Simulation summary

1. BiSBr, two-dimensional (2D) nanosheet: MS2 E_vac − E_VBM 6.82 eV
2. Ni4MgSi [P-6m2], at 10 GPa: revPBE mean atomic volume 11.3 A^3/atom
3. PbSn5C6 [P3m1]: PBEsol+D3 (remark: doubtful: it includes the strain energy of another functional's geometry) E_f 0.92 eV/atom
4. PbSnO3 [Amm2]: GW (G₀W₀@PBE) calculated minimum direct band gap 3.020 eV; vs expt.: PbSnO3 (Fd-3m): band gap = 2.8 eV (powder, UV-vis diffuse reflectance)
5. MoS2, sheet, +1% biaxial strain in its plane: DFT-r2SCAN electron work function 6.03 eV
6. Pt5PdGe2Si [Amm2]: PET-OMat-S (machine-learned potential) bulk modulus B 178 GPa
7. BaMn2Sb2 [I4/mmm], -1.2% uniaxial strain along [110]: DFT-PBEsol (remark: not the ground state) mean atomic volume 24.7 A^3/atom
8. ordered In0.5Ga0.5S [R3m]: PBE+D3(BJ) lowest optical-branch frequency at the BZ center (negative for an imaginary mode) 55.33 cm-1
9. LiAgPbN2 [P-4m2]: PET-OMat-S (machine-learned potential) (remark: without LO-TO splitting) highest optical phonon frequency at Γ 452 cm-1
10. FePtPd3Ni3 [P-4m2], +0.75% shear strain between [001] and [100]: DFT-PBE average nearest-neighbor distance ⟨dNN⟩ 2.649 Å, minimum distance from Pd to its nearest neighbors 2.649 Å, first-shell Pd bond distance (max.) 2.698 Å
11. Al3AsSb2 [I-4m2]: AM05 E_f -0.17 eV/atom
12. PbMgSe2 [P3m1]: DFT-PBEsol mean atomic volume 31.6 A^3/atom
13. BaSrNb4O12 [P2/m]: RPBE (remark: doubtful: it includes the strain energy of another functional's geometry) E_f -2.72 eV/atom
14. Cs2NiO2 [I4/mmm], using the Rb2NiO2 cell parameters: LAK calculated bandgap energy 1.96 eV
15. NaVPO5 [C2/c], ferromagnetic order: DFT-PBEsol E_f -2.40 eV/atom
16. GaIn6P7 [R3m], -1.6% biaxial strain in the (0001) plane: PET-OMat-S (machine-learned potential) strain energy 5.384 meV/atom, mean in-plane stress (negative in compression) -2.177 GPa
17. HgCd2ZnO4 [P3m1]: MACE-MPA-0 (machine-learned potential) lowest optical-branch frequency at the BZ center (negative for an imaginary mode) 20.80 cm-1
18. Cd2SSe [P3m1], +0.75% biaxial strain in the (11-20) plane: Stillinger-Weber (force field) strain energy 1.099 meV/atom, mean in-plane stress (negative in compression) 0.885 GPa
19. MnFeTe2, two-dimensional (2D) nanosheet, in-plane uniaxial ε = -2%, ⊥ shortest lattice translation: DFT-PBE electron work function 4.33 eV
20. orthorhombic perovskite SrZrO3 [Pnma]: DFT-PBEsol Debye temperature from elastic constants 550.4 K
21. HfPbCSn [P3m1]: DFT-r2SCAN D(E) averaged from about 0.2 eV below to about 0.2 eV above EF 0.611 states/eV per atom
22. Li3PO4 [Pmn21], using the Li3VO4 cell parameters: DFT-r2SCAN (remark: without LO-TO splitting) highest optical phonon frequency at Γ 1027 cm-1; vs expt.: unstrained Li3PO4 (Pmn21): highest zone-centre phonon = 1093 cm⁻¹ (powder, infrared absorption)
23. VO2(R): DFT (LDA) magnetization M 0.29 μB per atom
24. Ir3Te5Se [Cm], +1.6% biaxial strain in the (010) plane: LAK mean atomic volume 25.1 A^3/atom